Simulation summary

r²SCAN predicts that Al5As4Sb [I-4m2] has a formation energy of -0.54 eV per atom. PBEsol predicts that Hg2AgInSe4 [I-42m] has a formation energy of -0.29 eV per atom. r²SCAN predicts that Mo6CoCu [Pm-3] (remark: doubtful: it includes the strain energy of another functional's geometry) has a formation energy of 0.13 eV per atom. r²SCAN+D3(BJ) predicts that In3GaSe4 [R3m] has a formation energy of -0.65 eV per atom. SG4 predicts that MgZn4S2Se3 [R3m] has a formation energy of -0.77 eV per atom. PBEsol predicts that In3GaAl2Sb6 [P-4m2] has a formation energy of -0.08 eV per atom. RPA@r²SCAN gives O3-lithium cobaltate a formation energy of -1.68 eV per atom. Experiment gives it a formation enthalpy of -678.1 kJ/mol (powder, 298 K, high-temperature oxide melt drop solution calorimetry). PET-MAD-S 1.6+D3(BJ) (machine-learned potential) predicts that Rb5AuI4 [I4/mmm] has a formation energy of -1.57 eV per atom.